crystal	symmetry	case	method	remark	result	experimental value
Si3SrZn4	P4/mmm	in the unit cell of CaZn4Si3	DFT (r2SCAN)	-	near-Fermi-level density of states (DOS, window half-width ≈ 0.2 eV) 0.186 states/eV per atom	-
ordered Ga0.2Al0.8N	Imm2	-	hybrid DFT (HSE06)	-	calculated smallest direct gap 4.400 eV	-
AgNi2Pt3	P4/mmm	-	DFT (r2SCAN)	doubtful	bulk modulus B0 203 GPa	-
AsB5PSb3	R3m	(10-10)-plane biaxial strain: -1.5%	LAK	-	calculated band gap 0.76 eV	-
AlB2N3	I-4m2	at 6 GPa	GW (G0W0 from HSE06)	-	calculated smallest direct gap 5.623 eV	-
C4Ge2HfSi5	P3m1	-	LAK	-	formation energy 0.21 eV atom⁻¹	-
1T-S2Ta	-	-	r2SCAN-L	-	near-Fermi-level density of states (DOS, window half-width ≈ 0.2 eV) 0.528 states/eV per atom; mean Fermi velocity ⟨vF⟩ 5.051 10⁵ m/s	-
AlCu	Pm-3m	(001)-plane biaxial strain: +2.4%	PET-OMat-S (machine-learned potential)	-	cell volume per atom 13.2 A^3/atom	unstrained AlCu (C2/m): volume 14.03 Å³/atom (diffraction)
Li3N	Pm-3m	+3% uniaxial strain along [001], other dimensions held	WC	-	calculated band gap 0.76 eV	unstrained Li3N (P6/mmm): band gap 2.2 eV (300 K)
Bi2O2Se	I4/mmm	uniaxial strain ∥ [100]: +1%, transverse dimensions constant	DD-RSH-CAM	-	calculated smallest direct gap 1.954 eV	-
C2Sc2Ti	C2/c	-	DFT (r2SCAN)	-	⟨dNN⟩ (Ti site, 4-fold coordination) 2.119 Å	-
S6SeSn4Te	P3m1	-	DFT (LDA)	doubtful: it includes the strain energy of another functional's geometry	formation energy -0.41 eV atom⁻¹	-
Al6Pt	C2/m	-	MACE-MPA-0 (machine-learned potential)	-	bulk modulus B0 100 GPa	-
HNZr	F-43m	-	hybrid DFT (HSE06)	-	cell volume per atom 10.3 A^3/atom	-
AgTa8	I4/mmm	-	r2SCAN+D3(BJ)-ATM+SOC	-	near-Fermi-level density of states (DOS, window half-width ≈ 0.2 eV) 0.821 states/eV per atom	-
Al2As3Ga4N3	P-4m2	-	DFT-PBEsol	-	formation energy -0.30 eV atom⁻¹	-